First-principles data

Task: estimate the LDA result for CuAuSn8 (space group C222).
Answer: mean atomic volume 23.6 Å3/atom

Task: estimate the r2SCAN+D4 result for TeBr₃ (space group Cm) (P = 0.5 GPa).
Answer: mean atomic volume 33.2 Å3/atom

Q: What does PBEsol give for Zr₂CS MAX phase?
A: The mean atomic volume is 15.0 Å3/atom.
When it is measured, the volume is 15.12 Å³/atom (diffraction).

Q: What does r2SCAN give for MgInZr8Ag2 (space group I4/mmm)?
A: The mean atomic volume is 22.0 Å3/atom.

Task: estimate the PBEsol result for Nb₃Mo₃Ge₂Si (space group P-62m).
Answer: mean atomic volume 15.5 Å3/atom

Q: What does r2SCAN give for BaMgH2O2At2 (space group Cm)?
A: The mean atomic volume is 24.3 Å3/atom.

Q: What does WC give for AgIn3As2Se2 (space group P-4m2)?
A: The mean atomic volume is 27.8 Å3/atom.

Task: estimate the r2SCAN result for yttrium scandium indium nitride (Y₂ScInN₄) (space group Pmmm).
Answer: mean atomic volume 13.4 Å3/atom

Q: What does SevenNet-l3i5 (machine-learned potential) give for 10H-ZnS (space group P63mc) (-0.8% biaxial strain in the (0001) plane)?
A: The mean atomic volume is 20.0 Å3/atom.
As measured, unstrained ZnS (10-layer polytype, P63mc) has a volume of 19.76 Å³/atom (diffraction).

Q: What does HSE06 give for chalcopyrite CuGaTe2 (space group I-42d) (+3% uniaxial strain along [110])?
A: The mean atomic volume is 28.0 Å3/atom.

Task: estimate the PET-OMAD-S (machine-learned potential) result for lead hafnium oxide (PbHfO₃) (space group P2₁/m).
Answer: mean atomic volume 14.8 Å3/atom
Experimentally, PbHfO3 (Pbam) has a volume of 13.97 Å³/atom (diffraction).

Task: estimate the r2SCAN+rVV10 result for W6RhNi (space group Pm-3).
Answer: mean atomic volume 14.9 Å3/atom

Task: estimate the SCAN+rVV10 result for hafnium platinum silicide (HfPtSi) (space group F-43m) (P = 2.5 GPa).
Answer: mean atomic volume 17.8 Å3/atom
In experiments on HfPtSi (Pnma) at ambient pressure, the volume is 15.91 Å³/atom (diffraction).

Task: estimate the r2SCAN result for intermetallic Mg₃Pt₂Au (space group P4/mmm) (+0.75% equibiaxial strain in (110)).
Answer: mean atomic volume 16.2 Å3/atom

Q: What does r2SCAN give for sodium lithium silver carbide (Na₂LiAg₃C₆) (space group R32)?
A: The mean atomic volume is 19.7 Å3/atom.

Q: What does r2SCAN give for anticotunnite Li₂S?
A: The mean atomic volume is 14.4 Å3/atom.
In the lab, Li2S (Fm-3m) shows a volume of 15.62 Å³/atom (diffraction).